Ca3PbTe4 in Cmmm, #65 | r2SCAN+rVV10 | volume: 32.7 Å³ per atom
RbK2Tl2Cl5 in Immm | r2SCAN+rVV10 | volume: 31.9 Å³ per atom
Bi6Nb3O18Sc in P1, #1 | DFT-r2SCAN | volume: 14.0 Å³ per atom
La2CuInSe5 in Pnma | DFT-r2SCAN | volume: 24.5 Å³ per atom; vs expt.: volume 24.26 Å³/atom (295 K, diffraction)